{"compound": "Ir2AlGa", "space_group": "Fm-3m", "system": "on the lattice of Ir2ZnGa", "method": "MS0", "electronic density of states near the Fermi level (within about 0.2 eV) [states/eV per atom]": 0.399, "Fermi-surface average of vF [10⁵ m/s]": 3.619}
{"compound": "LaBiO2Br2", "space_group": "#99", "method": "DD-r²SCANH", "theoretical smallest direct gap [eV]": 3.946}
{"compound": "Cd2SnSiAs4", "space_group": "#121", "method": "PET-MAD-S 1.6 (machine-learned potential)", "cell volume per atom [Å3/atom]": 26}
{"compound": "SrCa3Ge2O8", "space_group": "#6", "method": "HSE06 hybrid DFT", "cell volume per atom [Å3/atom]": 12}
{"compound": "α-silicon nitride", "system": "+6.75% shear strain between [0001] and [11-20]", "method": "WC", "theoretical Eg [eV]": 4.4, "experiment": "unstrained Si3N4 (P31c): optical gap 5.6 eV (powder, diffuse reflectance edge)"}
{"compound": "Rh4IrPtCu6", "space_group": "#8", "method": "r2SCAN meta-GGA", "electronic density of states near the Fermi level (within about 0.4 eV) [states/eV per atom]": 1.045, "highest Γ-point phonon frequency of the simulation cell [cm⁻¹]": 253.4}
{"compound": "B2 CoFe", "system": "-2% biaxial strain in the (111) plane", "method": "PET-OMat-S (machine-learned potential)", "minimum optical phonon frequency ω_min at the Γ point (imaginary modes negative) [cm⁻¹]": 234.6}
{"compound": "ZnBi2SnO6", "space_group": "#146", "method": "SevenNet-0 (machine-learned potential)", "minimum optical phonon frequency ω_min at the Γ point (imaginary modes negative) [cm⁻¹]": 80.33}
{"compound": "WTiC2", "space_group": "#38", "method": "GGA-PBEsol", "electronic density of states near the Fermi level (within about 0.2 eV) [states/eV per atom]": 0.574, "Hill shear modulus [GPa]": 153.8, "Young's modulus (Voigt–Reuss–Hill average) [GPa]": 394.3, "isotropic Poisson ratio (VRH)": 0.281, "longitudinal wave speed cL in a polycrystal [km s⁻¹]": 7.022, "aggregate shear-wave velocity VS [km s⁻¹]": 3.873}
{"compound": "Zr4PdAg", "space_group": "#65", "method": "r2SCAN meta-GGA", "lattice parameter along the a axis [Å]": 4.592, "b [Å]": 11.73, "unit cell dimension c [Å]": 4.602, "theoretical density [g/cm^3]": 7.759, "average nearest-neighbour interatomic distance [Å]": 2.964}
{"compound": "Sc2AuCu", "space_group": "Fm-3m", "method": "SCAN", "cell volume per atom [Å3/atom]": 18}
{"compound": "Rb2CdF2I2", "space_group": "#139", "method": "PBEsol+D3(BJ)", "cell volume per atom [Å3/atom]": 26}
{"compound": "Pb2GeSeTe2", "space_group": "#44", "system": "on the lattice of Pb2SnSeTe2", "method": "r2SCAN meta-GGA", "average nearest-neighbour interatomic distance [Å]": 2.967, "average Ge-site bond length (6 nearest neighbors) [Å]": 3.109}
{"compound": "Ti3MoN2", "space_group": "#74", "method": "GGA-PBEsol", "theoretical Eg [eV]": 0.0}
{"compound": "KNa2YCl6", "space_group": "#146", "method": "GGA-PBEsol", "remark": "doubtful", "effective mass of electrons [m0]": 4.85}
{"compound": "TiIr", "space_group": "Cmmm", "system": "-1.5% biaxial strain in the (001) plane", "method": "GAM", "cell volume per atom [Å3/atom]": 15, "experiment": "unstrained TiIr (P4/mmm): volume 14.74 Å³/atom (diffraction)"}
{"compound": "W5S6Se4", "space_group": "Cm", "method": "HSE06+D3(BJ)", "theoretical smallest direct gap [eV]": 2.190, "hole eff. mass (directional harmonic avg.) [m0]": 0.670}
{"compound": "Ca2Sn3Al", "space_group": "#1", "method": "HISS", "cell volume per atom [Å3/atom]": 27}
{"compound": "KGaTe2", "space_group": "I4/mcm", "method": "PET-MAD-S 1.6 (machine-learned potential)", "remark": "without LO-TO splitting", "highest optical phonon frequency at Γ [cm⁻¹]": 228}
{"compound": "AlBP2", "space_group": "#115", "system": "at 8 GPa", "method": "r2SCAN meta-GGA", "remark": "without LO-TO splitting", "highest optical phonon frequency at Γ [cm⁻¹]": 712}
{"compound": "Cd3Hg2Se5", "space_group": "#160", "system": "+1% biaxial strain in the (10-10) plane", "method": "r2SCAN meta-GGA", "unit cell dimension c [Å]": 53.72, "theoretical density [g/cm^3]": 6.404, "average nearest-neighbour interatomic distance [Å]": 2.667, "minimum first-shell coordination distance d_min of Hg [Å]": 2.681, "first-shell Hg bond distance (max.) [Å]": 2.686, "lattice strain Δd/d0 of the (10-10) planes [%]": -1.115}
{"compound": "KScIn2I5Cl", "space_group": "P1", "method": "HSE06 hybrid DFT", "theoretical density [g/cm^3]": 3.757, "average nearest-neighbour interatomic distance [Å]": 2.933, "lattice parameter along the a axis [Å]": 8.241, "b [Å]": 8.534, "unit cell dimension c [Å]": 8.328, "avg. 1NN shell distance (Sc site) [Å]": 2.429}
{"compound": "Na2Mg2PAs", "space_group": "#99", "method": "GGA-PBEsol", "cell volume per atom [Å3/atom]": 22}
{"compound": "GaAl2BN4", "space_group": "Pm", "method": "GGA-PBEsol", "theoretical Eg [eV]": 2.7}